{"formula": "ZrN", "case": "thin (10-10)-oriented layer, ~11 Å thick", "xc": "PBEsol", "workfunction [eV]": 4.0}
{"formula": "Sn₄SSe₇", "sg": "Pm", "xc": "PET-OMAD-S+D3(BJ) (machine-learned potential)", "formation energy from the elements [eV atom⁻¹]": -0.4}
{"formula": "AuCu₂Sn", "sg": "Amm2", "case": "neutral vacant Au site, cell size N_atoms = 32", "xc": "PBE", "mean radial displacement of the defect's first coordination shell (positive outward) [angstrom]": -0.100, "largest displacement of a host atom [angstrom]": 0.370}
{"formula": "FePd", "sg": "R-3m", "case": "(11-20) surface plane, 8.0 Å thick film", "xc": "PBE", "remark": "doubtful: it includes the strain energy of another functional's geometry", "surface energy γ [J/m2]": 1.8}
{"formula": "B2 FeRh", "sg": "Pm-3m", "case": "(110) surface, 12.6 Å film", "xc": "r²SCAN", "remark": "doubtful: it includes the strain energy of another functional's geometry", "surface energy γ [J/m2]": 2.1}
{"formula": "CrO₃", "sg": "Ama2", "case": "neutral vacant O site (site 3 of 3), O-rich limit, 32-atom supercell", "xc": "rVV10", "E_form [eV]": 2.8}
{"formula": "Mg₃CdO₄", "sg": "Pm-3m", "xc": "r²SCAN", "remark": "doubtful", "excess enthalpy over a mechanical mixture of Fm-3m MgO and Fm-3m CdO [meV per atom]": 152.6}
{"formula": "Sn₂GeSi", "sg": "Pmm2", "case": "Sb substituting for Ge, 25% Sb-doped", "xc": "PBEsol", "a-axis lattice constant [angstrom]": 4.388, "b [angstrom]": 4.300, "unit-cell edge length c [angstrom]": 6.058, "average distance from the dopant site to its 4 nearest neighbors [angstrom]": 2.748, "ΔV/V (per-atom volumes) [%]": 3.555}
{"formula": "Bi₃SbTa₄Se₁₆", "case": "ultrathin sheet", "xc": "PBEsol", "workfunction [eV]": 5.4}
{"formula": "Cs₂O", "sg": "Fm-3m", "xc": "PBEsol", "a-axis lattice constant [angstrom]": 7.082, "calculated density [g/cc]": 5.270, "mean nearest-neighbor separation [angstrom]": 3.067, "Cs–neighbour distance averaged over the 4 closest atoms [angstrom]": 3.067, "measured": "Cs2O (R-3m): density 4.68 g/cm³"}
{"formula": "Ga₂Al₂SbAs₃", "sg": "R3m", "case": "(11-20) surface plane, 10.4 Å thick film", "xc": "LDA", "VBM depth below vacuum [eV]": 5.0}
{"formula": "BaPtSb", "sg": "P-6m2", "case": "(11-20) surface, 9.1 Å film", "xc": "PBE", "remark": "doubtful: it includes the strain energy of another functional's geometry", "surface energy γ [J/m2]": 0.6}
{"formula": "ScInGaAlO₆", "sg": "R3", "xc": "PBEsol", "CBM effective mass [m₀]": 0.35}
{"formula": "MgZnF₄", "sg": "Cmmm", "xc": "PBE", "lowest Γ-point phonon frequency excluding acoustic modes (imaginary reported as negative) [1/cm]": 78.41, "direction-averaged optical dielectric constant": 2.218}
{"formula": "Ti₄AlSi₃", "sg": "I4/mmm", "xc": "PBE", "DOS within ~0.4 eV of EF [states/eV per atom]": 0.639}
{"formula": "Li4GeO4", "sg": "Cmcm", "case": "Sb substituting for Ge, 1 in 4", "xc": "PBEsol", "total spin magnetic moment of the cell [μB]": 1, "maximum spin magnetic moment on a single atom [μB]": 0.200}
{"formula": "CoCuSi₂", "case": "thin (010)-oriented layer, ~12 Å thick, indexed on the ordered crystal's axes, outermost Cu replaced by Au", "xc": "PBE", "DOS within ~0.2 eV of EF [states/eV per atom]": 0.525}
{"formula": "RuSeTe", "sg": "Pmn21", "case": "neutral Se-on-Ru antisite, 24-atom cell, from the pure elements", "xc": "PBE", "E_form [eV]": 3.1}
{"formula": "Sn2S3Se", "sg": "R-3m", "xc": "PBE+D3(BJ)", "V/N [Å³ per atom]": 24}
{"formula": "AlB3N4", "case": "sheet", "xc": "PET-OMat-S (machine-learned potential)", "average two-dimensional elastic modulus E2D [N/m]": 180.0}
{"formula": "zinc-blende GaAs", "sg": "F-43m", "case": "(110) surface plane, 12.1 Å thick film", "xc": "PET-OMat-S (machine-learned potential)", "surface energy γ [J/m2]": 0.5, "measured": "surface energy 0.87 J/m² ((110) face, fracture energy, fracture experiments)"}
{"formula": "Na₄CaCS", "sg": "P-6m2", "case": "Cl substituting for S, 1 out of 4", "xc": "LAK", "DOS within ~0.4 eV of EF [states/eV per atom]": 0.116}
{"formula": "Nb₃AlCN₃", "sg": "Pmm2", "xc": "PBE", "DOS within ~0.4 eV of EF [states/eV per atom]": 0.348}
{"formula": "alpha-CsCl", "sg": "Pm-3m", "case": "neutral vacant Cs site, cell size N_atoms = 32", "xc": "PBE", "remark": "doubtful: the moment doesn't fit the electron count, so bands are partly filled on this k-mesh", "total spin magnetic moment of the cell [μB]": 0.746, "maximum spin magnetic moment on a single atom [μB]": 0.053}
{"formula": "NaAlGe", "sg": "P4/nmm", "case": "(100) surface plane, 6.2 Å thick film", "xc": "PBEsol", "mean nearest-neighbor separation [angstrom]": 2.734, "z_max − z_min of the slab's atomic positions [angstrom]": 4.513, "separation of the closest pair of atoms [angstrom]": 2.484}
{"formula": "TiTaGe₂Si₂", "sg": "C2", "case": "(100) surface plane, 8.5 Å thick film", "xc": "PBEsol", "workfunction [eV]": 4.3}
{"formula": "MgZn₄S₅", "sg": "Imm2", "case": "(100) surface plane, 5.7 Å thick film", "xc": "HSE06@PBE", "VBM depth below vacuum [eV]": 6.8}
{"formula": "GeBi₂Te₄", "case": "ultrathin sheet, in-plane strain εxx = εyy = +1%", "xc": "PBEsol", "remark": "doubtful", "CBM depth below vacuum [eV]": 5.0}
{"formula": "K₂TiF₆", "sg": "P-3", "xc": "PBE", "a-axis lattice constant [angstrom]": 5.815, "unit-cell edge length c [angstrom]": 4.771}
{"formula": "Ag₂GeS₃", "sg": "Cmc2₁", "xc": "r²SCAN", "a-axis lattice constant [angstrom]": 11.80, "b [angstrom]": 7.031, "unit-cell edge length c [angstrom]": 6.449, "calculated density [g/cc]": 4.772, "mean nearest-neighbor separation [angstrom]": 2.309, "Ag–neighbour distance averaged over the 4 closest atoms [angstrom]": 2.555, "measured": "a = 11.791, b = 7.079, c = 6.344 Å (diffraction, on the paper's own axes), density 4.82 g/cm³ (orthorhombic, experimental)"}
{"formula": "Li₈SiGeO₈", "sg": "Amm2", "xc": "PBEsol", "remark": "doubtful", "hole effective mass mh* harmonically averaged over directions [m₀]": 2.864}
{"formula": "Y3InGa3AlN8", "sg": "C222", "xc": "PBEsol", "remark": "doubtful: the cell and its end members may not have kept one structure", "excess enthalpy over a mechanical mixture of C222 Y₃In₄AlN₈ and C222 Y₃Ga₄AlN₈ [meV per atom]": -0.481}